DFT results

| Formula | Symmetry | System | Method | Remark | Mean atomic volume [Å³ per atom] | measured |
|---|---|---|---|---|---|---|
| MoRu | #187 | -1.2% biaxial strain in the (0001) plane | DFT (PBE) | - | 15 | - |
| Y | Fm-3m | at 6 GPa | MEAM (force field) | - | 30 | Y (P63/mmc) at ambient pressure: volume 33.01 Å³/atom (diffraction) |
| FePt | #221 | - | SevenNet-l3i5 (machine-learned potential) | not the ground state | 14 | FePt (P4/mmm): volume 13.80 Å³/atom (diffraction) |
| Pb3Sn3S5Se | Cm | -3% biaxial strain in the (001) plane | PET-OMat-S (machine-learned potential) | - | 26 | - |
| CdO₂Sn | #11 | at 9 GPa | PBE+D3(BJ) | - | 15 | - |
| In3AlO6 | R3 | -2% biaxial strain in the (10-10) plane | DFT-LDA | - | 11 | - |
| GeSi2 | I-4m2 | -2% uniaxial strain along [001] | DFT (PBEsol) | - | 21 | - |
| KBe2BO3F2 | R32 | at 5 GPa | r2SCAN meta-GGA | - | 10 | KBe2BO3F2 (R-3c) at ambient pressure: volume 11.77 Å³/atom (298 K, diffraction) |